Simulation summary

When SrLaC4 in I41/amd is calculated with r²SCAN, the minimum principal-axis plasma energy ħω_p,min is 2.96 eV, the median-to-maximum ratio of the plasma frequencies along the three principal axes is 1, the solar absorptance of a flat surface is 49 %, the daylight transmittance at a film thickness of 10 nm is 94 %, the plasmonic FOM (−Re ε/Im ε) at 633 nm is 1.13 and the reflectivity at 633 nm is 32 %.
When HfTa2N2 in R-3m is calculated with r²SCAN, the mass density is 14.64 g cm⁻³, the decomposition energy ΔE_d (compound minus competing phases) is 333 meV/atom, the E_coh is 7.43 eV per atom and the total density of states (TDOS) at E_F is 0.37 per eV per atom.
We ran r²SCAN on orthorhombic Nb₂N₃ in Pnma, No. 62 and found that its median-to-maximum ratio of the plasma frequencies along the three principal axes is 0.65, its solar absorptance of a flat surface is 61 %, its daylight transmittance at a film thickness of 10 nm is 35 %, its plasmonic FOM (−Re ε/Im ε) at 633 nm is 0.00, its reflectivity at 633 nm is 38 % and its reflectance difference between polarizations at 633 nm is 2 points.
We ran r²SCAN on monoclinic MgVN₂ in P2/c, No. 13 and found that its largest local moment is 0.71 Bohr magnetons, its net magnetization is 0.00 T and its energy by which FM order is favored over the best competing order is -24 meV per magnetic atom.
We ran Boltzmann equation in PET-OMat, on a structure that the potential relaxed and DFT didn't on tetragonal BaSr₄Co₂N₄ in P4/ncc, No. 130 (temperature: 300) and found that its mean phonon thermal conductivity κ_ph at room temperature from the Peierls-Boltzmann equation with a learned interatomic potential is 2.25 W/(m·K), its lattice contribution to the thermal conductivity at room temperature, maximum over all directions (Boltzmann transport, machine-learnt potential) is 2.27 W/(m·K), its phonon thermal conductivity κ_ph in the direction where it is lowest, from the Boltzmann equation with an ML potential at room temperature is 2.22 W/(m·K), its lattice thermal conductivity anisotropy ratio κ_max/κ_min at room temperature (BTE, machine-learned potential) is 1.02, its isotopically pure mean κ_L at room temperature (MLIP, BTE) is 2.26 W/(m·K) and its mean frequency-normalised phonon linewidth at room temperature from MLIP-based Boltzmann transport is 3.01 %.
When Ba5AgBi3 in P63/mcm is calculated with HSE, the theoretical minimum direct band gap is 0.24 eV.
In the lab, Y2SiO5 (C2/c) shows a volume of 13.83 Å³/atom (diffraction). We ran r²SCAN on X2-Y2SiO5 in C2/c and found that its cell volume per atom is 13.4 Å³/atom.
We ran PBEsol, from the optical spectrum on hexagonal TbAu₃In₂ in P6₃/mmc, No. 194 (wavelength: 633, thickness: 10) and found that its plasma frequency of the conduction electrons is 4.42 eV.
We ran r²SCAN on tetragonal Nb₃In in P4/mmm, No. 123 and found that its magnetization M is 0.00 Bohr magnetons per atom.
When Zr4Pd5Sb5 in I-4 is calculated with r²SCAN, the electron velocity at the Fermi level is 3.07 10⁵ m/s.
We ran HSE on orthorhombic Bi₂MgO₂F₄ in Pbca, No. 61 and found that its theoretical minimum direct band gap is 4.44 eV, its mass density is 7.70 g cm⁻³ and its decomposition energy ΔE_d (compound minus competing phases) is 0 meV/atom.
We ran r2SCAN+U on Zn2MnF6 in I4/m and found that its magnetization M is 0.00 Bohr magnetons per atom.